First-principles data

- indium monosulfide (InS), atomically thin sheet, uniaxial strain of +0.8% in the sheet plane, transverse to the shortest primitive vector: HSE06+D3(BJ)-ATM calculated direct gap Eg,dir 2.880 eV
- InAlSb2 (P3m1), uniaxial [11-20] strain of +1.5%: HSE06@PBE calculated direct gap Eg,dir 0.904 eV
- Al6PAs3Sb2 (P3m1), +1.6% isotropic strain within the (10-10) plane: HSE06@PBE calculated direct gap Eg,dir 0.811 eV
- lanthanum scandate (LaScO3) (P6_3/mmc), uniaxial [0001] strain of +3%: DFT-PBE calculated direct gap Eg,dir 3.327 eV [experiment: unstrained LaScO3 (Pnma): band gap = 6.0 eV (onset of optical conductivity)]
- InGa3Se2S2 (P3m1), +3% isotropic strain within the (0001) plane: LDA (VWN) calculated direct gap Eg,dir 0.158 eV
- yttrium tantalate (YTaO4) (P-4m2), at a pressure of 4.5 GPa: DFT-HSE06 calculated direct gap Eg,dir 4.344 eV [experiment: YTaO4 (C2/c) at ambient pressure: optical gap = 5.0 eV (single crystal, absorption edge from Tauc plots of polarized transmittance)]
- WCrO6 (P21), +5.4% shear strain between [001] and [100]: LAK calculated direct gap Eg,dir 1.531 eV
- Al4TeSe2S (P3), -1% isotropic strain within the (0001) plane: PBE+D3(BJ) calculated direct gap Eg,dir 1.212 eV